Al2GeSe (space group I-42d), -0.8% biaxial strain in the (001) plane by HSE06 -> computed energy gap 1.78 eV
CdGaSiN3 (space group Cc), on the lattice of ZnGaSiN3 by DD-r2SCANH -> threshold energy for strong absorption (10 per micrometer) 5.426 eV, spectral reflectance at 589 nm 12.98 %, 589 nm refractive index 2.127, absorption index k at 589 nm 0.000, 193 nm refractive index 2.662, absorption index k at 193 nm 0.354
RuPt4Zn (space group P4/mmm) by HSE06 (remark: without LO-TO splitting) -> highest Γ-point phonon frequency 227 cm⁻¹
Ag2PdHg2Cl8 (space group C2/m) by PET-OMat-S (machine-learned potential) (remark: doubtful: it includes the strain energy of another functional's geometry) -> formation energy per atom -0.66 eV per atom
Al2Ge2O7 (space group C2/c) by r2SCAN -> mean atomic volume 11.5 Å³/atom [experiment: volume 11.39 Å³/atom (diffraction)]
Mg5Sn2 (space group C2/m), on the lattice of In5Sn2 by GAM (remark: doubtful) -> density of states within about 0.2 eV of the Fermi energy 0.451 states/eV per atom
Sc4Co2Cu (space group R-3m) by r2SCAN+rVV10 (remark: doubtful: it includes the strain energy of another functional's geometry) -> formation energy per atom -0.17 eV per atom
Na2IrF6 (space group P-31m) by r2SCAN -> lattice constant a 5.444 Å, c-axis lattice parameter 4.626 Å, ρ 4.925 g/cm3, average distance from each atom to its closest neighbor 2.021 Å, shortest F–neighbor distance in the first coordination shell 1.948 Å, maximum first-shell F–neighbour separation r_max 1.948 Å
Na4UO5 (space group I4/m), +0.75% uniaxial strain along [001] by PBEsol -> mean atomic volume 13.1 Å³/atom
Nb5Ir7 (space group Pmm2) by r2SCAN -> mean atomic volume 15.6 Å³/atom
YLuTi2O6 (space group P-3m1) by r2SCAN -> net magnetization 0.04 μ_B/atom
Ag2BiGaSe4 (space group P1), Cm order by MS-PBEl (remark: doubtful: it includes the strain energy of another functional's geometry) -> total energy with respect to the C2/m-ordered phase 11.14 meV/atom